Computed values

* CdGe2SiTe5 in P3m1, (0001) biaxial strain, ε = -0.8%: DFT (LDA) V/N 25.8 Å^3/atom
* NaCl-type CdS: DFT (LDA) V/N 19.2 Å^3/atom; vs experimental value: CdS (F-43m): volume 24.81 Å³/atom (diffraction)
* Mo2Sn2S3Te5 in Pm: r2SCAN+D3(BJ) (remark: doubtful) near-Fermi-level density of states (DOS, window half-width ≈ 0.4 eV) 0.316 states/eV per atom
* barium strontium titanium oxide BaSrTi2O6 in Amm2, at the lattice parameters of BaSrZr2O6: DFT-PBEsol m_e* 1.17 m₀
* OsCo intermetallic in Pm-3m: PW91 magnetic moment 0.71 Bohr magnetons per atom
* potassium tantalum vanadium oxide K2TaVO6 in Amm2, (001) biaxial strain, ε = -2.25%: DFT-PBEsol (remark: doubtful) hole effective mass (harmonic mean over directions) 1.439 m₀, E_strained − E_unstrained 12.81 meV per atom
* monoclinic AlNbO4 in C2/m, +0.5% uniaxial strain along [100]: DFT-PBE (remark: doubtful) m_e* 1.42 m₀
* LaCoO3 in Imma, -3% biaxial strain in the (010) plane: DFT-PBEsol a 5.177 angstrom, b 7.832 angstrom, length of lattice vector c 5.272 angstrom, ρ_calc 7.638 g/cm³, mean nearest-neighbour distance 1.992 angstrom, min. Co–1NN distance 1.868 angstrom; vs experimental value: unstrained LaCoO3 (R-3c): density 7280 kg/m³ (298 K, from lattice constants)
* Nb2K2O3Se3 in R3m: SevenNet-l3i5 (machine-learned potential) min. optical phonon freq. at Γ (imag. as negative) -51.54 cm^-1
* YSi2TaO8 in I-4m2: DFT-PBEsol V/N 11.0 Å^3/atom
* Fe2Ni5 intermetallic in R-3m, (11-20) biaxial strain, ε = +1.5%: EAM (force field) E_strained − E_unstrained 5.381 meV per atom, average in-plane normal stress (+ tensile, − compressive) 4.888 GPa
* zinc-blende InP in F-43m, (001) biaxial strain, ε = +2%: DFT-PBEsol E_strained − E_unstrained 5.011 meV per atom, average in-plane normal stress (+ tensile, − compressive) 1.691 GPa
* bcc Fe in Im-3m: DFT-PBEsol magnetic moment 2.10 Bohr magnetons per atom; vs experimental value: saturation moment per atom 2.216 μB (near 0 K)
* NbReS2Se2 in P-6m2: DFT (LDA) near-Fermi-level density of states (DOS, window half-width ≈ 0.2 eV) 0.740 states/eV per atom
* zirconium niobium nitride ZrNb5N6 in R32, (10-10) biaxial strain, ε = +4.5%: DFT-PBEsol V/N 11.3 Å^3/atom
* SnCdS2, sheet, on the lattice of SnCdSe2: DFT-r2SCAN (remark: doubtful) CBM depth below vacuum 4.21 eV